Computed values

formula  space group  case  theory  remark  result  measured
YInSc2Te2  P4mm  -  r2SCAN+rVV10  -  mean density of states in a window of roughly ±0.2 eV centred on EF 0.934 states/eV per atom  -
tetragonal ZrAgGa2  No. 123  +3% biaxial strain in the (001) plane  MS2  -  mean density of states in a window of roughly ±0.2 eV centred on EF 0.364 states/eV per atom; average Fermi velocity 6.507 10⁵ m/s  -
monoclinic InAlGa2PSb3  No. 8  -  r²SCAN  -  mean Ga–neighbor distance (4 nearest neighbors) 2.604 angstrom; mean Al–neighbor distance (4 nearest neighbors) 2.608 angstrom  -
Sr4Ir2Pt2C3N  Fmmm  -  r²SCAN  without LO-TO splitting  highest-frequency Γ mode without LO–TO splitting 927 cm^-1  -
3R-tungsten disulfide  -  +1.5% shear strain between [1-100] and [11-20]  r2SCAN+D3(BJ)  doubtful: two programs disagree under rev-vdW-DF2  c-axis lattice thermal conductivity at room temperature 3.467 W/mK  unstrained WS2 (P63/mmc): thermal conductivity = 2.9 W/(m K) (along c, 295 K, frequency-domain thermoreflectance)
tetragonal TiAg2In  No. 99  -  GGA-PBEsol  -  mean density of states in a window of roughly ±0.2 eV centred on EF 0.754 states/eV per atom; average Fermi velocity 3.466 10⁵ m/s; Voigt–Reuss–Hill shear modulus 37.31 GPa; Young's modulus (Voigt–Reuss–Hill average) 100.7 GPa; elastic constant C11 152.1 GPa; elastic constant C12 78.74 GPa  -
tetragonal Ba4Zn  No. 139  -  r²SCAN  without LO-TO splitting  highest-frequency Γ mode without LO–TO splitting 97 cm^-1  -
cubic Cs2CuInCl6  No. 225  -  GGA-PBEsol  -  lowest ω_opt(Γ) (< 0 if imaginary) 52.99 cm^-1  -